Computed values

## Co1 H6 Na1 Rb2 (space group #164)
HSE06 results
average volume per atom: 17 A^3/atom

## Co1 F6 Rb2 (space group #225), -2.4% uniaxial strain parallel to [001]
MACE-MPA-0 (machine-learned potential) results
average volume per atom: 18 A^3/atom
observed: unstrained Co1 F6 Rb2 (Fm-3m): volume 16.82 Å³/atom (diffraction)

## Ba1 F10 Sc2 Sr1 (space group #5)
PBEsol results
average volume per atom: 18 A^3/atom

## C5 N1 Ti6 (space group #12)
SevenNet-0 (machine-learned potential) results
average volume per atom: 10 A^3/atom

## ordered InSb0.6As0.4 (space group #5)
HSE06 results
average volume per atom: 32 A^3/atom

## Heusler MnCo2Si
PBEsol results
average volume per atom: 11 A^3/atom
observed: volume 11.09 Å³/atom (diffraction)

## Hf3 N6 Ru1 Zr2 (space group #156)
SOGGA11 results
average volume per atom: 12 A^3/atom

## bcc V, +2.25% uniaxial strain parallel to [111]
HISS results
average volume per atom: 13 A^3/atom
observed: unstrained V (Im-3m): volume 13.73 Å³/atom (diffraction)